First-principles data

DFT (PBEsol) predicts that CuBC4N4 (space group P-43m) (-4.5% uniaxial strain along [001]) has a strain energy per atom of 1.366 meV atom⁻¹ and a uniaxial tensile stress (negative in compression) of -0.593 GPa. r2SCAN meta-GGA predicts that ZrCuGe (space group P-62m) has an E_f of -0.57 eV per atom. DFT (PBEsol) predicts that VZn2 (space group P6/mmm) (remark: not the ground state; doubtful) has an average DOS within approximately ±0.2 eV of the Fermi level of 0.814 states/eV per atom, an average Fermi velocity of 2.014 10⁵ m/s, a modulus of rigidity (Hill average) of 94.44 GPa, a Hill Young's modulus E_H of 232.1 GPa, an elastic stiffness constant C11 of 274.2 GPa and an elastic stiffness constant C12 of 98.51 GPa. B1WC predicts that BAl2P2As (space group #119) has a computed minimum direct band gap of 1.731 eV. HSE06 hybrid DFT gives ZrCu2Ga (space group P63/mmc) (remark: doubtful: it includes the strain energy of another functional's geometry) an E_f of -0.36 eV per atom. r²SCAN+D3(BJ) predicts that ilmenite CdSnO3 (space group #148) (+1.5% axial strain in the [11-20] direction) has an atomic volume of 12.9 Å³/atom. r2SCAN meta-GGA gives In3Ga2P4Sb (space group #160) (ε_biax = +1.6% in the (0001) plane) a lowest Γ-point phonon frequency excluding acoustic modes (imaginary reported as negative) of 31.22 cm⁻¹. HSE03 predicts that MgScCu2 (space group P4/mmm) has an average DOS within approximately ±0.2 eV of the Fermi level of 0.507 states/eV per atom and an average Fermi velocity of 5.882 10⁵ m/s. r²SCAN+rVV10 gives K2NiF4-type Rb2ZnF4 (space group #139) an atomic volume of 16.3 Å³/atom. DFT-LDA predicts that wurtzite BeS (ε_biax = +1.5% in the (11-20) plane) has a strain energy per atom of 4.174 meV atom⁻¹ and a direction-averaged in-plane stress σ_ip (positive for tension) of 3.347 GPa. r²SCAN+D3(BJ) predicts that AsSeCl (space group #156) (under 3 GPa pressure) has a computed band gap E_g of 1.19 eV. MGGAC predicts that KZn2BO3Cl2 (space group R32) (+0.75% biaxial strain in the (0001) plane) has a computed minimum direct band gap of 5.136 eV. HSE06+BSE predicts that SrTiF6 (space group #166) has an E_b (lowest direct exciton) of 2.929 eV, an E_opt (first bright exciton) of 4.447 eV and a n at 589 nm including e–h interaction of 1.704. DD-RSH-CAM gives In2SeI4 (space group I4/mmm) a computed minimum direct band gap of 2.186 eV. r2SCAN meta-GGA predicts that SrO4 (space group #10) has an average DOS within approximately ±0.2 eV of the Fermi level of 1.276 states/eV per atom. WC+SOC gives Ge2Nb4GaSiSb4 (space group #121) an average DOS within approximately ±0.4 eV of the Fermi level of 0.284 states/eV per atom. HSE06 hybrid DFT predicts that reidite (ZrSiO4) (ε_biax = +2.4% in the (001) plane) (remark: without LO-TO splitting) has an ω_max(Γ) of 851 cm⁻¹. Experiment gives unstrained ZrSiO4 (I41/a) a highest zone-centre phonon of 887 cm⁻¹ (298 K, Raman). DFT (PBEsol) predicts that SbNO (space group Cc) has an atomic volume of 20.1 Å³/atom. HSE06 hybrid DFT gives Li2Ga2SeTe3 (space group #5) an atomic volume of 28.2 Å³/atom. DFT (PBEsol) predicts that Ba2Te2SeS (space group #1) (ε_biax = +1.2% in the (001) plane) (remark: without LO-TO splitting) has an ω_max(Γ) of 215 cm⁻¹. DFT (PBEsol) gives VMo (space group #74) an average DOS within approximately ±0.2 eV of the Fermi level of 0.712 states/eV per atom, an average Fermi velocity of 5.129 10⁵ m/s, a modulus of rigidity (Hill average) of 85.30 GPa, a Hill Young's modulus E_H of 228.8 GPa, a direction-averaged Drude plasma frequency of 6.769 eV and a directionally averaged resistivity–mean free path product of 6.986 10⁻¹⁶ Ω m². r²SCAN+D3(BJ) gives Zr3S2Se4 (space group #164) (ε_biax = -1% in the (0001) plane) a strain energy per atom of 2.339 meV atom⁻¹ and a direction-averaged in-plane stress σ_ip (positive for tension) of -1.549 GPa. DFT (PBEsol) gives MgTiAuAg (space group F-43m) an electrical resistivity at 300 K of 29.5 uOhm cm. SOGGA11 gives Rh2GeSb (space group #26) an average DOS within approximately ±0.2 eV of the Fermi level of 0.174 states/eV per atom.